Simulation summary

Q: What does r²SCAN give for L12 NbIr3?
A: The volume per atom is 15 Å³ per atom.
In experiments on it, the volume is 14.75 Å³/atom (diffraction).

Task: estimate the rVV10 result for W3VS6Se2 (P3m1).
Answer: volume per atom 19 Å³ per atom

Q: What does OFR2 give for Zr2TiSi2 (P4/mbm)?
A: The volume per atom is 17 Å³ per atom.

Q: What does SevenNet-l3i5 (machine-learned potential) give for Sn4GeSiC2 (Pm) (+1.5% uniaxial strain along [100])?
A: The volume per atom is 24 Å³ per atom.

Task: estimate the GGA-PBEsol result for HfPdAg (I4mm) (uniaxial strain ∥ [110]: +1%).
Answer: volume per atom 17 Å³ per atom

Task: estimate the GGA-PBEsol result for α-NaHg.
Answer: volume per atom 25 Å³ per atom
In the lab, NaHg (Cmcm) shows a volume of 25.26 Å³/atom (diffraction).

Q: What does CHGNet 0.3.0 (machine-learned potential) give for Pd2In3 (P-3m1)?
A: The volume per atom is 21 Å³ per atom.

Q: What does PET-MAD-S 1.6 (machine-learned potential) give for SrCu4Sn2 (I4/mcm)?
A: The volume per atom is 18 Å³ per atom.